Calculated properties

Formula	Space group	Case	Method	Remark	Calculated E$_{g}$ [eV]	observed
Ti$_{2}$ZnN MAX phase	-	+1% biaxial strain in the (0001) plane	r2SCAN+rVV10	-	0.00	-
ordered Cd$_{0.5}$Hg$_{0.5}$Se	No. 8	+1.5% biaxial strain in the (001) plane, other dimensions held	B3PW91	-	0.81	-
beryllium mercury zinc selenide BeHgZnSe$_{3}$	No. 44	on the lattice of BeHgZnS3	GLLB-SC	-	2.01	-
barium aluminum gallium selenide Ba$_{2}$Al$_{3}$GaSe$_{8}$	No. 6	-	r2SCAN	-	3.09	-
Cu3AsS4	Pmn21	+1% biaxial strain in the (100) plane, other dimensions held	HSE12s	-	1.65	unstrained Cu3AsS4 (Pmn21): band gap = 1.24 eV
ordered Ba$_{2}$Zn$_{0.5}$Cd$_{0.5}$	No. 10	-	SG4	-	0.00	-
Hf$_{2}$N$_{2}$S	No. 71	-	sX-LDA	-	2.69	-
In6P5N	C222	-	HISS	-	1.13	-
InGa3S2Se4	P1	-	HSE06	-	2.20	-
calcium lanthanum niobium oxide Ca$_{2}$LaNbO$_{6}$	No. 148	-	B3LYP+SOC	-	5.25	-
Ti-Ta-Nb compound TiTaNb	No. 107	-	HSE06	-	0.00	-
cubic InN	-	-2.4% uniaxial strain along [111]	HSE06	-	0.44	unstrained InN (zincblende, F-43m): band gap = 0.61 eV (direct)
niobium tungsten molybdenum carbide NbW$_{2}$Mo$_{2}$C$_{5}$	No. 156	-	HISS	-	0.00	-
Zr-Cu-Pb compound ZrCu$_{2}$Pb$_{2}$	No. 139	on the lattice of ZrCu2Ge2	HSE06	-	0.00	-
Cs-Rb-Na-Bi compound CsRb$_{2}$Na$_{3}$Bi$_{2}$	No. 166	-	vdW-DF3-opt2	doubtful: the gap is so narrow that the bands may be crossed or inverted	0.09	-
silver copper aluminum oxide AgCuAl$_{2}$O$_{4}$	No. 187	-1.2% biaxial strain in the (0001) plane	HSE06	-	2.46	-
MgCd$_{2}$ZnS$_{2}$O$_{2}$	No. 6	-	PBEsol+U	-	1.07	-
CdGa$_{2}$O$_{4}$ spinel	-	-	HSE06	-	3.36	band gap = 3.5 eV (powder, diffuse reflectance)
lanthanum bismuth vanadium oxide LaBiV$_{2}$O$_{8}$	No. 119	-	PBE0	-	5.16	-
AlBP$_{2}$	No. 115	-0.5% uniaxial strain along [110]	PBEsol	-	0.44	-
Ti-Rh-Cu-Ga compound TiRhCuGa	No. 216	-1.2% biaxial strain in the (111) plane	rMS-RPBEl	-	0.00	-
K$_{6}$O$_{2}$S	No. 162	-	HSEsol	-	2.02	-
CuNiSn4	R-3m	-	r2SCAN	-	0.00	-
Rb2NbSeBr3Cl2	Fmm2	-	DD-RSH-CAM	-	3.49	-
Cu$_{2}$NiSiO$_{4}$	No. 10	+0.8% uniaxial strain along [001]	HSE06	-	2.94	-
ScRuCo2C	P4/mmm	+1% biaxial strain in the (001) plane	PBEsol	-	0.00	-
Cs$_{2}$AgBiCl$_{6}$ double perovskite	-	-2.4% biaxial strain in the (001) plane, other dimensions held	HSE06	-	2.64	unstrained Cs2AgBiCl6 (elpasolite (double perovskite), Fm-3m): band gap = 2.77 eV (powder, indirect)
ordered Hf$_{0.5}$Zr$_{0.5}$Mo	No. 123	on the lattice of HfTaMo2	OFR2	-	0.00	-
calcium gold boride Ca$_{2}$AuB	No. 160	-	HISS+SOC	-	0.00	-
Ca$_{2}$Y$_{4}$SO$_{7}$	No. 160	-	r2SCAN-L	-	3.71	-
In$_{5}$N$_{2}$PAs$_{2}$	No. 44	-	HSE06	-	0.00	-
BaSrAl$_{2}$Ga$_{2}$O$_{8}$	No. 147	+1% biaxial strain in the (0001) plane, other dimensions held	DD-RSH-CAM	-	7.38	-